[BEEF-vdW] Hf9Pd11 (I4/m): density of electronic states g(E) within roughly 0.4 eV on either side of the Fermi level = 0.760 states/eV per atom
[DFT (PBEsol)] Th4N2Sb2SO (C222), same cell size and shape as Th4N2Bi2SO: lowest photon energy hν with α ≥ 10 μm⁻¹ = 0.866 eV, reflectivity R(λ = 589 nm) = 41.59 %, refractive index at 589 nm = 4.118, optical extinction coefficient at a wavelength of 589 nm = 1.416, refractive index at 193 nm = 1.502, optical extinction coefficient at a wavelength of 193 nm = 1.733
[DFT (PBEsol)] 1T-palladium diselenide (P-3m1), uniaxial [1-100] strain of +1%: reflectivity R(λ = 589 nm) = 74.47 %, refractive index at 589 nm = 2.235, optical extinction coefficient at a wavelength of 589 nm = 4.954, refractive index at 193 nm = 1.634, optical extinction coefficient at a wavelength of 193 nm = 1.063
[hybrid DFT (HSE06)] ordered Cd0.6Zn0.4S (I-4m2): lowest photon energy hν with α ≥ 10 μm⁻¹ = 3.756 eV, reflectivity R(λ = 589 nm) = 17.14 %, refractive index at 589 nm = 2.413, optical extinction coefficient at a wavelength of 589 nm = 0.000, refractive index at 193 nm = 3.060, optical extinction coefficient at a wavelength of 193 nm = 1.123
[DFT (PBEsol)] Ti2WFe3 (P4/mmm): density of electronic states g(E) within roughly 0.2 eV on either side of the Fermi level = 0.649 states/eV per atom, spin polarization ratio near the Fermi energy = 47.22 %, arithmetic mean of the Voigt and Reuss shear moduli = 86.26 GPa, Young's modulus (Voigt–Reuss–Hill average) = 228.4 GPa, C11 = 328.0 GPa, C12 = 115.2 GPa
[DFT (PBEsol)] cubic cesium lead bromide, -4.5% strain along [001], no Poisson relaxation: mean nearest-neighbour distance = 3.105 angstrom, minimum distance from Cs to its nearest neighbors = 4.056 angstrom, distance from cesium to the furthest atom in its first coordination sphere = 4.148 angstrom
[DFT (r2SCAN)] CuZn (Pmmn): volume per atom = 12.5 Å^3/atom [measured: CuZn (Pm-3m): volume = 12.77 Å³/atom (diffraction)]
[PBEsol+DMFT] VCrIr6 (P4/mmm): largest long-lived d-shell local moment in the paramagnetic state = 1.191 Bohr magnetons, largest instantaneous d-shell moment m_inst = 2.308 Bohr magnetons, QP mass enhancement = 1.659
[DFT (r2SCAN)] RhBiSe (P213), at 3 GPa (remark: doubtful: the result may have an error that comes from the set-up or the analysis): effective mass of electrons = 1.04 mₑ
[v2-sregTM] LaBiS (P4/nmm), -2.4% biaxial strain in the (001) plane, other dimensions held (remark: doubtful: the k-mesh, or the interpolation on it, may be too coarse): density of electronic states g(E) within roughly 0.2 eV on either side of the Fermi level = 0.101 states/eV per atom
[SevenNet-l3i5 (machine-learned potential)] Pd2AgSn6 (C2/m): formation enthalpy = -0.22 eV per atom
[PET-OMat-S (machine-learned potential)] NdAuIn3 (I4mm): minimum optical phonon frequency ω_min at the Γ point (imaginary modes negative) = 19.12 cm⁻¹
[DFT (PBEsol)] Fe2Pt (C2/m) (remark: doubtful: the cells may differ in a second way, such as a distortion that only some of them made, so their differences needn't come from the stated change): density of electronic states g(E) within roughly 0.2 eV on either side of the Fermi level = 0.839 states/eV per atom, spin polarization ratio near the Fermi energy = -44.17 %
[r2SCAN+rVV10] RuSn4 (P3_121): density of electronic states g(E) within roughly 0.4 eV on either side of the Fermi level = 0.430 states/eV per atom
[PET-MAD-S 1.6 (machine-learned potential)] AgF2H (R-3m) (remark: without LO-TO splitting): ω_max(Γ) = 1439 cm⁻¹
[BEEF-vdW] Ag9Al5Cd (R3): calculated bandgap energy = 0.00 eV
[hybrid DFT (HSE06)] Cs2NaLaF6 (I4/m), same cell size and shape as Rb2NaLaF6: calculated direct gap Eg,dir = 9.363 eV
[vdW-DF-C09] SrMoF6 (R-3): density of electronic states g(E) within roughly 0.2 eV on either side of the Fermi level = 0.974 states/eV per atom, spin polarization ratio near the Fermi energy = 100 %, highest spin magnetic moment among all atomic sites = 1.544 Bohr magnetons
[DFT (PBEsol)] V3Co2 (C2/c): volume per atom = 11.7 Å^3/atom
[PET-OMat-S (machine-learned potential)] V4CrMo (Cmmm): volume per atom = 13.5 Å^3/atom
[DFT (r2SCAN)] Ta3N5 (Cmcm): effective mass of electrons = 0.45 mₑ
[DFT (r2SCAN)] ordered Pt2Al2.5In0.5 (Cm): density of electronic states g(E) within roughly 0.2 eV on either side of the Fermi level = 0.167 states/eV per atom
[MACE-MPA-0 (machine-learned potential)] Ba2GaNbO6 (Fm-3m): formation enthalpy = -2.75 eV per atom
[PBEsol+DMFT] Ta7Ni (I4/mmm): largest long-lived d-shell local moment in the paramagnetic state = 0.056 Bohr magnetons, largest instantaneous d-shell moment m_inst = 1.084 Bohr magnetons, QP mass enhancement = 1.026
[DFT (PBEsol)] corundum-type indium sulfide, uniaxial [11-20] strain of -0.5%: effective mass of electrons = 0.07 mₑ
[DFT (r2SCAN)] 9R-barium germanate: volume per atom = 13.1 Å^3/atom
[DFT (r2SCAN)] Zr2Mo2CrC5 (R3m), uniaxial [0001] strain of -1%: net magnetization = 0.20 μB/atom
[r2SCAN+SOC] Ta12RhAuSb2 (Pmm2), +0.8% biaxial strain in the (001) plane: density of electronic states g(E) within roughly 0.4 eV on either side of the Fermi level = 0.747 states/eV per atom, strain energy Es = 3.171 meV/atom, average in-plane normal stress (+ tensile, − compressive) = 3.484 GPa
[hybrid DFT (HSE06)] MgTaBi (P4/nmm), same cell size and shape as MgHfBi: density of electronic states g(E) within roughly 0.2 eV on either side of the Fermi level = 0.476 states/eV per atom
[hybrid DFT (HSE06)] inverse Heusler Mn2CoAl (F-43m) (remark: doubtful): highest spin magnetic moment among all atomic sites = 3.731 Bohr magnetons
[DFT (r2SCAN)] PbHfS3 (R3c), under biaxial strain of -2.4% in the (0001) plane, other dimensions fixed: hole effective mass (harmonic mean over directions) = 0.624 mₑ, average in-plane normal stress (+ tensile, − compressive) = -5.497 GPa
[DFT (r2SCAN)] zinc hexafluorogermanate (ZnGeF6) (P-31c): effective mass of electrons = 0.51 mₑ